{"compound": "trigonal Al4TeSeS2", "space_group": "P3m1", "method": "r²SCAN+D4", "calculated band gap [eV]": 0.69}
{"compound": "trigonal Hg2SSe", "space_group": "P3m1", "method": "PBEsol", "remark": "without LO-TO splitting", "highest zone-center phonon [cm-1]": 244}
{"compound": "hexagonal MoSeTe", "space_group": "P-6m2", "system": "uniaxial [1-100] strain of +2.25%, laterally clamped", "method": "PBE+D3(BJ)", "remark": "without LO-TO splitting", "highest zone-center phonon [cm-1]": 333}
{"compound": "tetragonal GeSc2Te4", "space_group": "I-4m2", "method": "PBE", "formation energy [eV/atom]": -0.81}
{"compound": "orthorhombic Ta3HfSi4", "space_group": "Pmm2", "system": "under an applied pressure of 5 GPa", "method": "PBE", "lattice constant a [Å]": 3.268, "lattice constant b [Å]": 8.060, "lattice constant c [Å]": 4.879, "density [g/cm³]": 10.77, "mean distance to the nearest neighbour [Å]": 2.661, "shortest distance from Hf to its first shell of neighbours [Å]": 2.711}
{"compound": "Bi2STe2", "space_group": "R3m", "method": "revPBE+D3(BJ)", "calculated band gap [eV]": 0.52, "measured": "Bi2STe2 (R-3m): band gap = 0.22 eV (polycrystal, from the Seebeck coefficient against temperature)"}
{"compound": "monoclinic Zr3HfN4", "space_group": "C2/m", "system": "uniaxial strain ∥ [010]: +2.4%", "method": "LAK", "calculated band gap [eV]": 0.00}
{"compound": "hexagonal Ga2TeSe", "space_group": "P-6m2", "system": "uniaxial strain ∥ [1-100]: -0.8%", "method": "PBE+D3(BJ)", "remark": "without LO-TO splitting", "highest zone-center phonon [cm-1]": 293}
{"compound": "wurtzite ZnSe", "space_group": "P63mc", "method": "PBE", "elastic constant C33 [GPa]": 112.3, "elastic constant C44 [GPa]": 22.23, "Poisson's ratio (Hill average)": 0.296, "longitudinal speed of sound in a polycrystal [km/s]": 4.262, "transverse speed of sound in a polycrystal [km/s]": 2.293, "elastic Debye temperature [K]": 265.5, "measured": "ZnSe (F-43m): longitudinal speed of sound = 4.27 km/s (298 K), transverse speed of sound = 2.46 km/s, Debye temperature = 273 K (from elastic constants, from measured elastic constants); ZnSe (zinc blende, F-43m): Poisson's ratio = 0.28"}
{"compound": "orthorhombic Mg3SeTe2", "space_group": "Imm2", "method": "PET-MAD-S 1.6 (machine-learned potential)", "remark": "without LO-TO splitting", "highest zone-center phonon [cm-1]": 286}
{"compound": "Pb2NbSnO6", "space_group": "P4mm", "method": "MACE-MPA-0 (machine-learned potential)", "remark": "doubtful: it relaxed to a cell whose proportions differ from the given one's by over 8%", "formation energy [eV/atom]": -1.84}
{"compound": "trigonal ZnMg2O3", "space_group": "P-3m1", "system": "biaxially strained by +1.5% in the (0001) plane, cell otherwise fixed", "method": "PBEsol", "energy relative to the unstrained cell [meV/atom]": 5.010, "mean in-plane stress, positive in tension [GPa]": 5.868}